Simulation summary

DFT-LDA run on IrRb2O2F4 (110) surface (No. 12), 10.3 Å thick layer finished: density of states within about 0.2 eV of the Fermi level = 0.574 states/eV per atom, spin polarisation near the Fermi level = 97.19 %, largest spin moment on one atom = 0.395 μB
SOGGA run on PdF3 (P321) (remark: doubtful: it includes the strain energy of another functional's geometry) finished: energy of formation = -1.20 eV per atom [expt.: Pd2F6 (R-3): formation enthalpy = -967.4 kJ/mol (298.15 K, fluorine bomb calorimetry)]
PET-OMat-S (machine-learned potential) run on CrRh2Sn (P4/mmm), Pt substituting for Rh, 1 in 16 finished: substitution energy = -0.14 eV
r2SCAN meta-GGA run on NiSb2O6 (P42/mnm), (100) surface, 7.0 Å film finished: surface energy = 1.47 J/m²
DFT (PBEsol) run on Co3VZr2 (No. 166), neutral vacant Zr site (Va_Zr), 24-atom supercell, elemental reference states finished: defect formation energy = 2.46 eV
CHGNet 0.3.0 (machine-learned potential) run on H4Mn2P2SO9 (No. 1), middle dopant–dopant configuration (remark: not the ground state) finished: interaction energy of the pair (negative for attraction) = 0.305 eV
DFT (PBEsol) run on AlFeCo2 (No. 225) finished: density of states within about 0.4 eV of the Fermi level = 0.442 states/eV per atom, spin polarisation near the Fermi level = -3.03 %, largest spin moment on one atom = 2.738 μB [expt.: CoFe0.5Al0.5 (Pm-3m): ordered moment = 2.68 μB (film, 10 nm, for Fe, 300 K, XMCD sum rules)]
mBEEF run on Nb3Te (No. 223) finished: energy of formation = -0.28 eV per atom
DFT-LDA run on Pd6FeHf (No. 123), neutral Pd-on-Hf antisite defect (Pd_Hf), 32-atom supercell finished: density of states within about 0.4 eV of the Fermi level = 0.847 states/eV per atom, spin polarisation near the Fermi level = -20.25 %, net spin moment of the cell = 16.18 μB, largest spin moment on one atom = 3.270 μB
rVV10 run on CdI2-type SiS2 (P-3m1), Br substituting for S, 1 in 36 finished: substitution energy = 0.36 eV
r²SCAN+D3(BJ)-ATM run on Sn2Pd4Ca (No. 140) finished: density of states within about 0.4 eV of the Fermi level = 0.372 states/eV per atom
TM run on ordered Mg0.5Cd0.5Se0.5Te0.5 (No. 9) finished: mean electron mass = 0.15 electron masses
DFT (PBEsol) run on H2MnOCl2 (100) surface (No. 62), 8.9 Å thick layer finished: ionization potential = 5.33 eV
DFT-LDA run on SrRh2P2 (P3221), Ru substituting for Rh (site 2 of 2), 1 in 12 (remark: doubtful: it includes the strain energy of another functional's geometry) finished: substitution energy = 0.50 eV
DFT (PBEsol) run on Sn3In4O12 (No. 1), Hg atom occupying an In lattice site (Hg_In) (site 3 of 4), 1 out of 8 (remark: doubtful) finished: computed widest gap near the Fermi level = 0.291 eV [expt.: Sn3In4O12 (alloy, R-3): optical gap = 3.8 eV (film, UV absorption edge)]
r2SCAN meta-GGA run on Bi3Hf4Sb5 (No. 42) finished: mean distance from Bi to its 5 nearest neighbours = 3.078 Å
HSE06 hybrid DFT run on MnBaP2S8 (11-20) surface (No. 147), 8.7 Å thick layer (remark: doubtful: the gap is so narrow that the bands may be crossed or inverted) finished: computed band gap = 0.12 eV
DFT (PBEsol) run on GdGaO3 (C2/m) finished: volume = 12.7 Å³ per atom
DFT (PBEsol) run on K2CaBr4, (100) film, about 12 Å thick (on the ordered crystal's own axes), with I for the outermost Br finished: electron affinity = 1.94 eV
HSE06 hybrid DFT run on AuSb (11-20) surface (No. 166), 4.1 Å thick layer finished: work function = 4.63 eV
r2SCAN meta-GGA run on Heusler HfNi2Al (Fm-3m), (110) surface, 4.3 Å film (remark: doubtful: it includes the strain energy of another functional's geometry) finished: surface energy = 1.91 J/m²
PET-OMAD-S (machine-learned potential) run on MgCd2Se2Te (P3m1), neutral Te interstitial, 24-atom cell, from the pure elements finished: defect formation energy = 1.90 eV
DFT-LDA run on IrWNbO9 (No. 143), N atom occupying an O lattice site (N_O) (next to 1 Ir and 1 W), 1 out of 27 finished: density of states within about 0.4 eV of the Fermi level = 0.339 states/eV per atom
r²SCAN+SOC run on HfTiTaPd (P4mm), (110) surface, 4.6 Å film (remark: doubtful: it includes the strain energy of another functional's geometry) finished: surface energy = 2.00 J/m²